We ran HSE06@PBE on rhombohedral ordered GaTe0.5Se0.5 [R3m, rhombohedral] (-3.6% (0001) biaxial strain) and found that its computed direct band gap is 1.684 eV. In the lab, GaTe0.5Se0.5 (alloy, monoclinic, C2/m) shows a band gap of 1.8 eV (nanostructure, photoluminescence).
When monoclinic HfSnCl8 [P2, monoclinic] is calculated with PBE0@PBE, the computed direct band gap is 4.513 eV.